Computed values

crystal  space group  system  functional  result  measured
cubic scandium nitride  -  -  HSE06 hybrid DFT  theoretical energy band gap 0.93 eV  band gap = 1.2 eV (rock salt, ARPES)
KCr4Ni3O12  Im-3  -  PBE+U  cell length a 7.397 Å  -
LiHgB2  P-6m2  at 6 GPa  PBE+D3  N(E) within ~0.2 eV of E_F 0.302 states/eV per atom; average Fermi velocity 5.857 10⁵ m/s  -
SnCdO₂  Cm, monoclinic  -  rVV10  ΔE_f -1.20 eV/atom  -